Computed values

According to DFT (PBEsol), monoclinic ordered Ta<sub>0.4</sub>Nb<sub>0.6</sub>As (C2/m) (6 GPa) has a density of states within about 0.2 eV of the Fermi energy of 0.588 states/eV per atom.

According to HSE06@PBE, monoclinic Mg<sub>3</sub>ZnCd<sub>2</sub>S<sub>3</sub>Se<sub>3</sub> (Cm) (uniaxial [010] strain of -1.5%) has a computed direct gap E<sub>g</sub>,dir of 2.616 eV.

At the PW91 level, cubic K<sub>2</sub>NaCrF<sub>6</sub> (Fm-3m) (remark: doubtful: it includes the strain energy of another functional's geometry) shows an enthalpy of formation of -3.02 eV atom⁻¹.

According to CHGNet 0.3.0 (machine-learned potential), trigonal W<sub>2</sub>MoO<sub>9</sub> (P-3m1) (uniaxial [0001] strain of -1.6%) has a strain-induced change in total energy of 1.499 meV per atom and a uniaxial stress (+ tensile, − compressive) of -2.079 GPa.

According to DFT (PBE), monoclinic VNbO<sub>4</sub> (P2<sub>1</sub>/c) (remark: doubtful: it includes the strain energy of another functional's geometry) has an enthalpy of formation of -2.53 eV atom⁻¹.

According to DFT (PBE), a 2D sheet of SnBiSbTe<sub>4</sub> (-1.5% in-plane biaxial strain) has a CBM depth below vacuum of 4.17 eV.

According to rigid-ion Morse (force field), trigonal BaSr<sub>2</sub>Ti<sub>3</sub>O<sub>9</sub> (P-3m1) (-1% (0001) biaxial strain) has an atomic volume of 12.1 Å3/atom.

At the DFT (PBE) level, Ba2ZnMoO6 (Fm-3m) (remark: without LO-TO splitting) shows a highest-frequency Γ mode without LO–TO splitting of 737 1/cm. Experiment gives it a highest zone-centre phonon of 785 cm⁻¹ (powder, Raman).

According to PET-MAD-S 1.6 (machine-learned potential), B2 CuZn has a B<sub>0</sub> of 117 GPa. In the lab, it shows a bulk modulus of 116.2 GPa (298 K, adiabatic).

According to SevenNet-l3i5+D3(BJ) (machine-learned potential), orthorhombic ordered Ba<sub>0.5</sub>Sr<sub>0.5</sub>TiO<sub>3</sub> (Amm2) (+2.4% (001) biaxial strain) (remark: without LO-TO splitting) has a highest-frequency Γ mode without LO–TO splitting of 633 1/cm.

According to DFT (PBE), marcasite-type RuTe2 (Pnnm) (+2.4% uniaxial strain along [100]) has an atomic volume of 23.9 Å3/atom. In experiments on unstrained RuTe2 (Pnnm), the volume is 22.66 Å³/atom (diffraction).

At the SevenNet-0 (machine-learned potential) level, tetragonal RuPdAl<sub>2</sub> (P4/mmm) shows an atomic volume of 14.0 Å3/atom.